When AlTaO4 (aluminum orthotantalate) in Cmmm, no. 65 is calculated with GGA-PBE, the volume is 10.5 Å³ per atom. Experiment gives AlTaO4 (C2/m) a volume of 11.73 Å³/atom (diffraction).

We ran MACE-MPA-0 (machine-learned potential) on Hf2Zr2C3N in R3m and found that its volume is 12.6 Å³ per atom.

When FeGaGe in Fddd is calculated with GGA-PBE, the volume is 14.5 Å³ per atom.

We ran GGA-PBE on HfN2Ti in R3m, no. 160 and found that its volume is 13.5 Å³ per atom.

We ran GGA-PBEsol on InAl3Sb4 in Pmm2 and found that its volume is 28.8 Å³ per atom.

We ran PET-MAD-S 1.6 (machine-learned potential) on HfO8Ti2Zr in C222, no. 21 (uniaxial [010] strain of +1.5%) and found that its volume is 12.9 Å³ per atom.

When Al10NbW in P312, no. 149 is calculated with GGA-PBEsol, the volume is 15.6 Å³ per atom.

When RbLaMn4As4 in C2/m is calculated with MACE-MPA-0 (machine-learned potential), the volume is 19.6 Å³ per atom.